Simulation summary

Compound  Symmetry  Case  Functional  Remark  Result  observed
CdI2  P-3m1  sheet, 1 layer  HISS+SOC  -  calculated smallest direct gap 3.797 eV  CdI2 (P63mc): smallest direct gap = 3.8 eV (at an unstated temperature, by optical reflectivity, on a single crystal)
Ga3InP3Sb  P3m1  (11-20)-oriented surface, d_slab = 6.0 Å  HSE06  -  calculated smallest direct gap 1.301 eV  -
SnPS3  R-3  sheet, 3 layers  HSEsol  -  calculated smallest direct gap 2.453 eV  -
Pb2Sn2S3Se  R-3m  (10-10) surface, 4.8 Å film  LDA  -  calculated smallest direct gap 0.216 eV  -
Pb5S3Te2  R-3m  -  HISS  -  calculated smallest direct gap 0.951 eV; hole mass (harmonic mean over directions) 0.179 m_e  -
La2TaN3O  Immm  (100) surface, 9.9 Å film  HISS  -  calculated smallest direct gap 2.155 eV  -
NiPt2Cs2Se4  Fmmm  (110)-oriented surface, d_slab = 5.7 Å  HSE12s  -  calculated smallest direct gap 0.444 eV  -
BiScSr2O6  R-3  (11-20)-oriented surface, d_slab = 11.6 Å  HSE06  -  calculated smallest direct gap 2.886 eV  -
NbAlO4  C2/c  (010)-oriented surface, d_slab = 5.0 Å  HSE06  -  calculated smallest direct gap 5.064 eV  -
CuBaBSe3  C2/m  (100)-oriented surface, d_slab = 15.4 Å  HSE06  doubtful: the cells may differ in a second way, such as a distortion that only some of them made, so their differences needn't come from the stated change  calculated smallest direct gap 1.290 eV  -
BiRhBaO6  P312  (11-20)-oriented surface, d_slab = 5.4 Å  BEEF-vdW  -  calculated smallest direct gap 0.407 eV  -
ZnCaP  C2/m  (110)-oriented surface, d_slab = 7.4 Å  BEEF-vdW  doubtful: the gap is so narrow that the bands may be crossed or inverted  calculated smallest direct gap 0.194 eV  -
SnHf2S6  P-31m  ultrathin sheet, 2-layer  optB88-vdW  -  calculated smallest direct gap 1.190 eV  -
ZnCd4O5  R3m  -  HSE06  -  calculated smallest direct gap 1.073 eV; hole mass (harmonic mean over directions) 0.549 m_e  Cd0.8Zn0.2O (alloy, Fm-3m): optical gap = 2.52 eV (film, Optical gap)
ScNaCs2H6  Fm-3m  (110)-oriented surface, d_slab = 9.4 Å  HSE06  -  calculated smallest direct gap 3.978 eV  -
Hf4S7Se  Cm  -  HSE06+D3(BJ)  -  calculated smallest direct gap 1.778 eV; hole mass (harmonic mean over directions) 0.751 m_e  -
ZrCa2O4  Pbam  -  HISS  -  calculated smallest direct gap 6.347 eV  -
ScRbTe2  P63/mmc  (11-20)-oriented surface, d_slab = 10.6 Å  GAM  -  calculated smallest direct gap 0.945 eV  -
BiCdBaF  -  (100)-oriented film, slab thickness of about 9 Å, surface indexed in the ordered cell  PBEsol  -  calculated smallest direct gap 0.500 eV  -
ZnCd4Se2Te3  R3m  -  r2SCAN  -  calculated smallest direct gap 0.715 eV  -
Sr3SeTe2  Immm  (001) surface, 20.6 Å film  HSE06  -  calculated smallest direct gap 2.188 eV  -
SnCdO2  P21/m  (110)-oriented surface, d_slab = 8.3 Å  r²SCAN+D3(BJ)-ATM  -  calculated smallest direct gap 1.605 eV  -
Zn6S5Se  C2  (100)-oriented surface, d_slab = 11.5 Å  HSE12  -  calculated smallest direct gap 3.641 eV  -
CdS  R3m  (11-20)-oriented surface, d_slab = 4.1 Å  HSE12s  -  calculated smallest direct gap 3.318 eV  bulk CdS (P63mc): band gap = 2.58 eV (at 1.3 K)
arsenopyrite-type FeAsTe  -  -  v2-sregTM  -  calculated smallest direct gap 0.921 eV  -
AgCl  P42/mnm  (100)-oriented surface, d_slab = 14.1 Å  HSE12  -  calculated smallest direct gap 2.886 eV  bulk AgCl (phase not stated): smallest direct gap = 5.46 eV (4.2 K, exciton peak plus binding energy, optical absorption)
K2RbP  Fm-3m  (110)-oriented surface, d_slab = 16.8 Å  HSE06  -  calculated smallest direct gap 0.857 eV  -
IrRbTe2  R-3m  (11-20)-oriented surface, d_slab = 8.2 Å  LDA  -  calculated smallest direct gap 0.285 eV  -
CdK2SbH  P21/m  (100)-oriented surface, d_slab = 21.2 Å  HSEsol  -  calculated smallest direct gap 1.343 eV  -
Al5PAsSb3  R3m  (11-20)-oriented surface, d_slab = 4.2 Å  HSE06  -  calculated smallest direct gap 2.463 eV  -
SnGe2Si2  C2/m  (001) surface, 11.0 Å film, hydrogen-capped  HSE06  -  calculated smallest direct gap 1.423 eV; surface energy relative to the bulk and H2 molecules 0.422 J/m²  -
SnSrS2  P21/m  (100)-oriented surface, d_slab = 8.4 Å  r2SCAN  -  calculated smallest direct gap 1.669 eV  -